[PET-OMAD-S (machine-learned potential)] Ga7As4Sb3 (R3): volume = 25 Å³ per atom
[GGA-PBE] MgCdZn4O6 (R3): volume = 13 Å³ per atom
[GGA-PBE] B6P (R-3m): volume = 9 Å³ per atom
[PBE+D3] MgCdZn2O4 (I4/mmm): volume = 11 Å³ per atom
[r²SCAN] Si4C3Sn (P3m1): volume = 13 Å³ per atom
[SCAN] Cs2NaAgF6 (I4/mmm): volume = 17 Å³ per atom
[GGA-PBEsol] Bi2Se3 (Pnma): volume = 27 Å³ per atom [expt.: volume = 28.11 Å³/atom (diffraction)]
[GGA-PBE] Zr3RuW2Si3 (Amm2): volume = 17 Å³ per atom
[PET-MAD-S 1.6+D3(BJ) (machine-learned potential)] InGaS2 (R3m): volume = 24 Å³ per atom
[PET-OMat-S+D3(BJ) (machine-learned potential)] Mg4Se3Te (Cm): volume = 28 Å³ per atom
[SevenNet-l3i5 (machine-learned potential)] Zn2HfZrO6 (R3): volume = 12 Å³ per atom
[GGA-PBEsol] zinc-blende GaBi (F-43m): volume = 32 Å³ per atom
[GGA-PBE] Cs4BaBr6 (R-3c): volume = 48 Å³ per atom
[EAM (force field)] TaTi (Pm-3m): volume = 18 Å³ per atom
[GGA-PBE] HfTaO4 (R-3m): volume = 11 Å³ per atom
[r²SCAN] TiSiGe (P2/c): volume = 15 Å³ per atom